Formula  Symmetry  Case  experiment  Theory  Remark  Result
orthorhombic perovskite terbium orthoferrite  -  -  -  HSE06+D3  in its own antiferromagnetic order; 4f moments left out  magnetic moment per atom 0.00 μB/atom
chromium aluminium carbide MAX phase  -  -  -  r2SCAN+D4  in its own antiferromagnetic order  magnetic moment per atom 0.00 μB/atom
Ca3Cr2Si3O12  Ia-3d  -  -  vdW-DF-cx  -  theoretical band gap 2.24 eV
cubic Cr23C6  Fm-3m, no. 225  -  volume = 10.41 Å³/atom (diffraction)  B3LYP  -  volume per atom 12.1 A^3/atom
rutile-type ferrous fluoride  -  -  a = 4.7, c = 3.3 Å (rutile)  DFT-r2SCAN  -  cell length a 4.661 Å; unit-cell edge length c 3.339 Å
cubic strontium difluoride  Fm-3m, no. 225  -  a = 5.8 Å (300 K)  revPBE+D3  -  cell length a 5.859 Å
K3SmAs2S8  C2/c  on the r2SCAN+rVV10 structure  band gap = 2.2 eV (UV/vis/NIR spectroscopy)  CAM-B3LYP  4f levels left out  theoretical band gap 5.57 eV
MgCu2-type TmPt2  -  -  a = 7.556 Å (MgCu2 type (C15))  LAK  -  cell length a 7.670 Å
cubic SmRh2  Fd-3m, no. 227  -  saturation moment per atom = 0.177 μB (cubic Laves)  r2SCAN+D4  4f moments left out  magnetic moment per atom 0.00 μB/atom
titanium aluminium carbide 312 MAX phase  -  -  bulk modulus = 165 GPa (sound velocities)  rev-vdW-DF2  -  bulk modulus K 162 GPa
LiN3  C2/m  -  bulk modulus = 19.1 GPa (equation of state)  HSEsol, Reuss's bound, as under hydrostatic pressure  -  bulk modulus K 33 GPa
monoclinic Sm2Mn3Sb4S12  C2/m, no. 12  at the r²SCAN equilibrium geometry  optical gap = 1.5 eV  mTASK  4f levels left out  theoretical minimum direct energy gap 2.15 eV
Ta2NiS5  Cmcm  -  -  LAK  -  volume per atom 21.0 A^3/atom
M-type hexaferrite strontium ferrite  -  -  -  DFT-PBEsol  the same as without the splitting, since it is a metal in PBEsol  highest phonon frequency as q → 0 including the nonanalytic term 694 1/cm
D023 hafnium trialuminide  I4/mmm, no. 139  -  -  PET-MAD (a learned potential that was trained on r2SCAN), at its own relaxed structure and not DFT's  -  volume per atom 16.9 A^3/atom
c-trihafnium tetranitride  -  -  -  revPBE+D3  -  ΔH_f -1.65 eV per atom